Computed values

| formula | symmetry | case | method | remark | result | experiment |
|---|---|---|---|---|---|---|
| Sc2IrCoGa4 | Amm2 | (010) surface, 8.1 Å film | DFT (PBEsol) | - | surface energy 1.8 J m-2 | - |
| TaO2I | Cmcm | - | TASK | - | electron effective mass m* 0.51 mₑ | - |
| Ti4Mo | P21/m | (001) surface, 8.0 Å film | HISS | doubtful: it includes the strain energy of another functional's geometry | surface energy 1.9 J m-2 | - |
| Ac2MnNiO6 | C2/m | neutral Ni vacancy, 40-atom cell | HSE06 hybrid DFT | doubtful | calculated widest gap in the density of states around E_F 1.002 eV | - |
| monoclinic MgBrAt | C2/m | two-dimensional crystal, 1 monolayer | DFT-LDA | - | electron affinity 3.2 eV | - |
| Au5Ag | - | (10-10) film, about 9 Å thick ({11-20} on the underlying hexagonal axes), with Mg for the outermost Au | DFT (PBEsol) | - | mean distance to the closest neighbouring atom 2.714 Å; vertical height h between the lowest and highest atoms 6.993 Å; nearest-neighbor distance between a substituted site and the rest of the film 2.659 Å | - |
| HfNiSi2 | P4/nmm | - | r2SCAN+rVV10 | - | density of states N(E) averaged over approximately E_F ± 0.4 eV 0.571 states/eV per atom | - |
| Ba2CoWO6 | Fm-3m | - | r2SCAN meta-GGA | - | density of states N(E) averaged over approximately E_F ± 0.4 eV 0.333 states/eV per atom; spin polarization ratio near the Fermi energy -99.96 %; highest spin moment of any atom 2.692 μ_B | ordered moment 2 μB (cubic double perovskite, rock-salt ordered, powder, for Co, 2 K, neutron diffraction) |
| monoclinic VAlSrO5 | C2/c | neutral vanadium monovacancy (v_V), 32-atom supercell, elemental reference states | r2SCAN meta-GGA | - | E_form 12.9 eV | - |
| rhombohedral Al4Ni2Mn | R-3m | neutral nickel monovacancy (V_Ni), 28 atoms per supercell | MS-PBEl | - | density of states N(E) averaged over approximately E_F ± 0.4 eV 0.437 states/eV per atom; spin polarization ratio near the Fermi energy -27.70 %; total magnetization of the cell 11.3 μ_B; highest spin moment of any atom 3.109 μ_B | - |
| TaMo7 | R-3m | - | r2SCAN meta-GGA | - | density of states N(E) averaged over approximately E_F ± 0.2 eV 0.446 states/eV per atom | - |
| rhombohedral ThBaSb2 | R-3m | (11-20)-oriented surface, 9.2 Å slab | r2SCAN+SOC | doubtful: it includes the strain energy of another functional's geometry | surface energy 0.8 J m-2 | - |
| tetragonal AlInCu2Pt2Ti2 | P-4m2 | niobium-on-titanium substitution (Nb_Ti) (14-fold site), substitution level 1/8 | DFT-LDA | - | density of states N(E) averaged over approximately E_F ± 0.4 eV 0.406 states/eV per atom | - |
| TaMo4S10 | Cm | sheet, 1 layer | r2SCAN+SOC | - | work function Φ 6.0 eV | - |
| orthorhombic PtCoFe6 | Pmmm | nickel-on-cobalt substitution (Ni_Co), substitution level 1/4 | r2SCAN meta-GGA | - | energy of substitution 0.4 eV | - |
| hexagonal SrHOI | P6_3mc | (11-20)-oriented surface, 10.5 Å slab | HISS | - | calculated energy band gap 5.1 eV | - |
| RuB2 | Pmmn | Cu substituting for Ru, 1 in 8 | r2SCAN meta-GGA | - | energy of substitution 2.9 eV | - |
| InAl3N4 | Pm | C substituting for N (site 4 of 4), 6.25% C | r2SCAN meta-GGA | - | calculated widest gap in the density of states around E_F 1.258 eV; calculated HOMO-LUMO gap 0.880 eV | - |
| monoclinic W3TaSi8 | C2/m | (0 0 1)-oriented surface, 7.9 Å slab | r2SCAN meta-GGA | - | calculated energy band gap 0.0 eV | - |
| monoclinic Ni3Pt2Co2 | C2/m | (1 0 0)-oriented surface, 4.0 Å slab | BEEF-vdW | doubtful: it includes the strain energy of another functional's geometry | surface energy 2.2 J m-2 | - |
| IrO2 | Pa-3 | F substituting for O, 1 in 16 | SevenNet-l3i5 (machine-learned potential) | - | energy of substitution -0.3 eV | - |
| trigonal Rh9La3B2Ge | P-3m1 | - | HSE06 hybrid DFT | - | single-crystal elastic constant C33 192.8 GPa; single-crystal elastic constant C44 77.31 GPa; Poisson's ratio from the Hill-averaged bulk and shear moduli 0.382 | - |
| cubic WVNbTa | F-43m | (1 1 0)-oriented surface, 4.5 Å slab | DFT (PBEsol) | - | work function Φ 4.6 eV | - |
| monoclinic ZrHfCa2Sb4 | P2/m | neutral calcium monovacancy (V_Ca) (site 1 of 2), 32 atoms per supercell | MS-PBEl | - | density of states N(E) averaged over approximately E_F ± 0.4 eV 0.285 states/eV per atom | - |